{"formula": "Mg7CdAl16Ge8N32", "sg": "I-42m", "xc": "r²SCANh", "formation energy [eV/atom]": -1.12}
{"formula": "LiZr3Co8", "sg": "R3m", "xc": "r2SCAN", "formation energy [eV/atom]": -0.15}
{"formula": "Sr8Mn15AgSb16", "sg": "Cm", "xc": "r²SCAN+rVV10", "formation energy [eV/atom]": -0.65}
{"formula": "GdFeSi", "sg": "P4/nmm", "xc": "r2SCAN", "formation energy [eV/atom]": -0.46}
{"formula": "LaPd2Pt3", "sg": "P6/mmm", "xc": "r2SCAN", "formation energy [eV/atom]": -0.78}
{"formula": "PtGa", "sg": "P63/mmc", "experimental value": "PtGa (P213): formation enthalpy = -0.594 eV per atom (give or take 0.024, by direct synthesis calorimetry)", "xc": "PBEsol", "formation energy [eV/atom]": -0.64}
{"formula": "monoclinic MoO2", "sg": "P21/c", "experimental value": "formation enthalpy = -588.9 kJ/mol (298 K)", "xc": "r2SCAN", "formation energy [eV/atom]": -2.11}
{"formula": "Zr2BS", "sg": "R-3m", "xc": "r²SCAN+rVV10", "formation energy [eV/atom]": -1.38}
{"formula": "Hf3CBi", "sg": "Cmcm", "xc": "r2SCAN", "formation energy [eV/atom]": -0.59}
{"formula": "Ge5As2Te8", "sg": "P-3m1", "xc": "r²SCAN+D4", "formation energy [eV/atom]": 0.00}
{"formula": "Sb2Te3", "sg": "C2/m", "experimental value": "Sb2Te3 (R-3m): formation enthalpy = -59.05 kJ/mol (powder, 298 K, EMF with glycerol electrolyte)", "xc": "r²SCAN+D4", "formation energy [eV/atom]": -0.09}
{"formula": "La3PbO", "sg": "Pm-3m", "xc": "r²SCAN+rVV10", "formation energy [eV/atom]": -1.66}
{"formula": "Sr7HgTi12O32", "sg": "Cm", "xc": "HSE06", "formation energy [eV/atom]": -3.11}
{"formula": "Nb2Ni5Te6", "sg": "P-1", "xc": "r²SCAN+rVV10", "formation energy [eV/atom]": -0.37}
{"formula": "PtAu2", "sg": "P-3m1", "xc": "r²SCAN+rVV10", "formation energy [eV/atom]": 0.01}
{"formula": "Y8Al7CrO24", "sg": "P-1", "xc": "r²SCAN0", "formation energy [eV/atom]": -3.66}
{"formula": "Nd2Mn4Ir13", "sg": "R3m", "xc": "r2SCAN", "formation energy [eV/atom]": -0.36}
{"formula": "KInO2", "sg": "R-3m", "xc": "r2SCAN", "formation energy [eV/atom]": -1.82}
{"formula": "Sc3Se", "sg": "Cmcm", "xc": "r2SCAN", "formation energy [eV/atom]": -0.89}
{"formula": "Gd2B4O9", "sg": "P-1", "xc": "r2SCAN", "formation energy [eV/atom]": -3.07}
{"formula": "Al2SnO5", "sg": "C2/c", "xc": "r²SCAN+rVV10", "formation energy [eV/atom]": -2.44}
{"formula": "tetragonal SrTiO3", "sg": "I4/mcm", "experimental value": "SrTiO3 (cubic, Pm-3m): formation enthalpy = -1684 kJ/mol", "xc": "r2SCAN", "formation energy [eV/atom]": -3.47}
{"formula": "U3Fe2Ge7", "sg": "Cmmm", "xc": "r2SCAN", "formation energy [eV/atom]": -0.31}
{"formula": "Sc2Co5GaB2", "sg": "P4/mbm", "xc": "r2SCAN", "formation energy [eV/atom]": -0.47}